- Co4Sr6O13 in C2/m: r2SCAN+U net magnetic moment 0.00 μB per atom
- Sc6FeAl2 in P-62m: r²SCAN net magnetic moment 0.09 μB per atom
- ZnBa5 in C2/m: r²SCAN net magnetic moment 0.08 μB per atom
- ZnY5Si2 in I4/mcm: r²SCAN net magnetic moment 0.00 μB per atom
- Cs2Co2Cl7 in C2/m: r2SCAN+U+rVV10 net magnetic moment 0.00 μB per atom
- C14H38N4NiO10 in P-1: r2SCAN+rVV10 net magnetic moment 0.03 μB per atom
- CaNiP4O12 in C2/c: r2SCAN+U net magnetic moment 0.00 μB per atom
- CrZrSi2 in Pbam: r²SCAN net magnetic moment 0.00 μB per atom
- Cu2PdF8 in C2/m: r2SCAN+U+rVV10 net magnetic moment 0.00 μB per atom
- IrNi5Ti6 in C2/m: r²SCAN net magnetic moment 0.00 μB per atom
- Pd3Gd in Pm-3m: r²SCAN net magnetic moment 0.00 μB per atom [experiment: saturation moment per atom = 1.75 μB (cubic AuCu3 type, 1.8 K, isothermal magnetisation)]
- Os2Eu3O10 in C2/m: r²SCAN net magnetic moment 1.27 μB per atom
- ZnPt6Ir in C2/m: r²SCAN net magnetic moment 0.10 μB per atom
- NbNpO4 in C2/c: r2SCAN+U net magnetic moment 0.00 μB per atom
- Pt3Fe5 in C2/m: r²SCAN net magnetic moment 2.06 μB per atom
- Zn2VTi3 in P4/mmm: r²SCAN net magnetic moment 0.00 μB per atom
- BeB12C2 in R-3m: r²SCAN net magnetic moment 0.00 μB per atom
- CuPt4Pd7 in P-3m1: r²SCAN net magnetic moment 0.24 μB per atom
- Gd2Ce8O19 in P-4m2: r²SCAN net magnetic moment 0.00 μB per atom
- Fe4CoBi5O15 in P1: r2SCAN+U net magnetic moment 0.04 μB per atom
- Al2Y5Ge in I4/mcm: r²SCAN net magnetic moment 0.07 μB per atom
- CoZr4P in P4/mcc: r²SCAN net magnetic moment 0.01 μB per atom
- KLi3Cu4F12 in C2/m: r²SCAN net magnetic moment 0.00 μB per atom
- LaScSi in P4/nmm: r²SCAN net magnetic moment 0.55 μB per atom
- PuCe4O10 in I4/mmm: r2SCAN+U net magnetic moment 0.00 μB per atom
- Li2CoI4 in I-42m: r2SCAN+U+rVV10 net magnetic moment 0.00 μB per atom
- SnCu2RbF8 in P-1: r²SCAN net magnetic moment 0.08 μB per atom
- TcK6As4 in P63mc: r2SCAN+rVV10 net magnetic moment 0.09 μB per atom
- SnCdCuO4 in Imma: r2SCAN+U net magnetic moment 0.00 μB per atom
- NaIrAsO6 in P-31c: r²SCAN net magnetic moment 0.00 μB per atom
- Ba6As3O in Cmc21: r2SCAN+rVV10 net magnetic moment 0.09 μB per atom
- V3MnPd12 in P4/mmm: r²SCAN net magnetic moment 0.09 μB per atom